Computed values

* Cu (Fm-3m, #225): MACE-MPA-0 (machine-learned potential) volume 12 Å³/atom; vs experiment: volume = 11.58 Å³/atom (diffraction)
* W2RhAl5 (P4/mmm, #123): r²SCAN volume 15 Å³/atom
* InPS4 (I-4, #82): r²SCAN volume 25 Å³/atom; vs experiment: volume = 23.87 Å³/atom (diffraction)
* alpha-Zr (P6_3/mmc, #194), -1.2% uniaxial strain along [11-20]: r²SCAN volume 23 Å³/atom; vs experiment: unstrained Zr (P63/mmc): volume = 23.28 Å³/atom (diffraction)
* rock-salt SrO (Fm-3m): r²SCAN volume 17 Å³/atom; vs experiment: volume = 17.19 Å³/atom (298 K, diffraction)
* Li4Cl3F (Pm-3m, #221): PBEsol volume 15 Å³/atom
* Rb3TaO8 (I-42m, #121): PET-OMAD-S (machine-learned potential) volume 17 Å³/atom; vs experiment: volume = 16.76 Å³/atom (diffraction)
* IrO2 (P42/mnm): PBE volume 11 Å³/atom; vs experiment: volume = 10.68 Å³/atom (diffraction)
* cubic ReO3, -2% biaxial strain in the (111) plane: r²SCAN volume 13 Å³/atom; vs experiment: unstrained ReO3 (Pm-3m): volume = 13.02 Å³/atom (diffraction)
* Ca3AsCl3 (Pm-3m, #221): SCAN volume 27 Å³/atom
* w-BN (P63mc), at 3 GPa: PBEsol volume 6 Å³/atom; vs experiment: BN (F-43m) at ambient pressure: volume = 5.91 Å³/atom (diffraction)
* Au (Fm-3m, #225), at 6 GPa: vdW-DF-cx volume 17 Å³/atom; vs experiment: Au (Fm-3m) at ambient pressure: volume = 16.88 Å³/atom (293 K, diffraction)
* ordered InP0.75As0.25 (P-4m2, #115): GFN1-xTB (tight binding) volume 27 Å³/atom
* BaCu2S2 (I4/mmm): PBE volume 20 Å³/atom; vs experiment: BaCu2S2 (Pnma): volume = 19.67 Å³/atom (diffraction)
* WTaC2 (P3m1, #156): PET-OMAD-S (machine-learned potential) volume 13 Å³/atom
* NbV (Pm-3m): PBE volume 16 Å³/atom
* alpha-Ge: PBEsol volume 23 Å³/atom; vs experiment: volume = 22.64 Å³/atom (298 K, diffraction)
* hcp Mg (P6_3/mmc, #194), -3% biaxial strain in the (0001) plane: PBEsol volume 22 Å³/atom; vs experiment: unstrained Mg (P63/mmc): volume = 23.24 Å³/atom (diffraction)
* rhombohedral BaTiO3, +0.5% biaxial strain in the (0001) plane: PBEsol volume 13 Å³/atom; vs experiment: unstrained BaTiO3 (R3m): volume = 12.83 Å³/atom (diffraction)
* ordered Al0.25In0.75P (P-43m, #215): PET-OMAD-S (machine-learned potential) volume 24 Å³/atom
* Ru2Cu (P-3m1, #164): PBE volume 14 Å³/atom
* hcp Ag (P6_3/mmc, #194), started as hcp: PBEsol volume 17 Å³/atom; vs experiment: volume = 17.81 Å³/atom (diffraction)
* RbInSe2 (R-3m, #166): PBEsol volume 28 Å³/atom; vs experiment: RbInSe2 (C2/c): volume = 32.77 Å³/atom (diffraction)
* TaSiC2 (P3m1, #156): PBEsol volume 12 Å³/atom
* Cd2HgS3 (Imm2): PBEsol volume 25 Å³/atom
* alpha-AlF3, +3% biaxial strain in the (0001) plane: BLYP (remark: doubtful) volume 13 Å³/atom; vs experiment: unstrained AlF3 (R-3c): volume = 10.90 Å³/atom (diffraction)
* wurtzite InN (P6_3mc, #186), at 6 GPa: r²SCAN volume 15 Å³/atom; vs experiment: InN (P63mc) at ambient pressure: volume = 15.39 Å³/atom (diffraction)
* zinc-blende GaSb (F-43m), +3% uniaxial strain along [001]: PBEsol volume 29 Å³/atom
* YGaN2 (P-4m2): PET-MAD-S 1.6 (machine-learned potential) volume 15 Å³/atom
* cubic ZrC: r²SCAN volume 13 Å³/atom; vs experiment: volume = 12.98 Å³/atom (298 K, diffraction)
* CaSn2Sb2 (P-3m1, #164): TPSS volume 32 Å³/atom
* PtAg3 (Pmmm, #47): r²SCAN volume 17 Å³/atom